Simulation summary

* tetragonal Tb₂MnO₄(PO₄) (space group I4̄m2): r2SCAN+rVV10 V/N 12.5 Å3/atom
* TiSnS3 (space group Pnma): rev-vdW-DF2 V/N 21.3 Å3/atom
* monoclinic Nd₇Ru₈O₂₄ (space group Pm): r²SCAN V/N 12.3 Å3/atom
* ZnNiGe2O6 (space group R3): r2SCAN+U V/N 9.8 Å3/atom
* cubic RuCu₇ (space group Fm3̄m): r²SCAN V/N 11.8 Å3/atom
* rhombohedral Y₂W₃O₁₂ (yttrium tungstate) (space group R3̄c): r²SCAN V/N 21.9 Å3/atom
* triclinic Cu₄VO₅ (space group P1): r²SCAN V/N 11.9 Å3/atom
* monoclinic Na₂NiHfO₄ (space group P2/m): r²SCAN V/N 11.3 Å3/atom
* monoclinic Pd₂TiO₆ (space group P2₁/m): r²SCAN V/N 11.6 Å3/atom
* monoclinic NaGeNbO₅ (space group Cc): r2SCAN+rVV10 V/N 12.7 Å3/atom [observed: NaGeNbO5 (P21/c): volume 12.87 Å³/atom (diffraction)]
* Bi2In2Ga3SnO11 (space group P3m1): r²SCAN V/N 13.3 Å3/atom
* monoclinic Rb₆Si₈O₁₉ (space group C2): r²SCAN V/N 20.5 Å3/atom
* monoclinic ZnSc₈Hf₄Zr₂N₁₅ (space group C2/m): r²SCAN V/N 11.5 Å3/atom
* cubic Y₃AlB (space group Pm3̄m): GGA-PBEsol V/N 24.3 Å3/atom
* monoclinic Cu₂AgSnP₇ (space group P2₁): HSE V/N 18.6 Å3/atom
* CaP (space group Fm-3m): r²SCAN V/N 25.1 Å3/atom